Computed values

PBEsol run on ZrO2 (P42/nmc) finished: volume = 11.1 Å³/atom [measured: volume 11.13 Å³/atom (diffraction)]
PBE run on wurtzite InN (P63mc) finished: volume = 16.0 Å³/atom [measured: volume 15.39 Å³/atom (diffraction)]
PBEsol run on Mg6AuAg (#123), P4/mmm order with 67% unlike pairs finished: volume = 19.1 Å³/atom
optB86b-vdW run on PdNiGe2 (#31), -1.6% biaxial strain in the (010) plane finished: volume = 14.9 Å³/atom
PW91 run on MoHfO4 (#65), at 8 GPa finished: volume = 11.8 Å³/atom
r²SCAN+rVV10 run on AlB5P6 (Amm2), at 3 GPa finished: volume = 15.9 Å³/atom
SevenNet-l3i5 (machine-learned potential) run on PbSi3C2Ge2 (Cmm2), -1% uniaxial strain along [001] (remark: doubtful: it relaxed to a cell whose proportions differ from the given one's by over 8%) finished: volume = 17.6 Å³/atom
PBE run on ScInYN3 (#164), -0.75% biaxial strain in the (0001) plane finished: volume = 12.9 Å³/atom
PBEsol run on In4PAs3 (R3m) finished: volume = 27.5 Å³/atom
PBE+U run on Eu2CaO3 (C2/c) finished: volume = 16.3 Å³/atom
PET-OMat-S (machine-learned potential) run on Fe2Co3Ag3 (#99), +0.75% uniaxial strain along [001] finished: volume = 13.9 Å³/atom
EAM (force field) run on PtCu3Al4 (#123), +1.5% biaxial strain in the (001) plane finished: volume = 15.0 Å³/atom
PBE+D3(BJ) run on InVS2Se2 (#8), +1.5% uniaxial strain along [001] finished: volume = 22.0 Å³/atom
PBEsol run on CoFe (P21/m) finished: volume = 10.9 Å³/atom [measured: CoFe (Pm-3m): volume 11.66 Å³/atom (diffraction)]
MACE-MPA-0 (machine-learned potential) run on HfTiO4 (#31), -1.2% biaxial strain in the (010) plane finished: volume = 19.0 Å³/atom
r2SCAN run on Cs4As3Cl3 (#8), +1% biaxial strain in the (001) plane finished: volume = 42.8 Å³/atom
PET-OMat-S (machine-learned potential) run on FePd3 (#47) finished: volume = 14.7 Å³/atom
PBEsol run on WC (#194), at 10 GPa finished: volume = 10.1 Å³/atom [measured: WC (P-6m2) at ambient pressure: volume 10.32 Å³/atom (diffraction)]
PBE run on zinc-blende HfN finished: volume = 14.8 Å³/atom [measured: HfN (Fm-3m): volume 11.53 Å³/atom (diffraction)]
PBE run on CdZn (P-6m2) finished: volume = 19.3 Å³/atom
r²SCAN+D3(BJ) run on Al4TeSeS2 (P3m1) finished: volume = 24.7 Å³/atom
PBE run on Li2CuS2 (P-4m2), P-4m2 order with 67% unlike pairs finished: volume = 17.3 Å³/atom
r2SCAN run on RuSn2 (#136) finished: volume = 23.9 Å³/atom [measured: RuSn2 (I4/mcm): volume 19.37 Å³/atom (diffraction)]
r2SCAN run on cubic SrMnO3, at 4.5 GPa finished: volume = 10.7 Å³/atom [measured: SrMnO3 (P63/mmc) at ambient pressure: volume 11.64 Å³/atom (diffraction)]
PBEsol run on PdP2 (#15), +1.5% biaxial strain in the (001) plane finished: volume = 16.6 Å³/atom
PET-MAD-S 1.6 (machine-learned potential) run on Rb2Pd3Te4 (#70) finished: volume = 32.2 Å³/atom
PBEsol run on BaFe2SnO6 (P4/mmm), at 1.5 GPa finished: volume = 11.1 Å³/atom
PBEsol run on AlAg (#123) finished: volume = 16.3 Å³/atom [measured: AlAg (R-3m): volume 17.18 Å³/atom (diffraction)]
r2SCAN run on SnSb2Se2Te2 (#166) finished: volume = 28.6 Å³/atom
PBEsol run on In2CTe (#160), +2% biaxial strain in the (0001) plane finished: volume = 25.1 Å³/atom
MACE-MPA-0 (machine-learned potential) run on CoZnTe2 (#160), +1.5% uniaxial strain along [1-100] finished: volume = 26.7 Å³/atom
PBEsol run on IrPd2NiGe4 (#6) finished: volume = 15.1 Å³/atom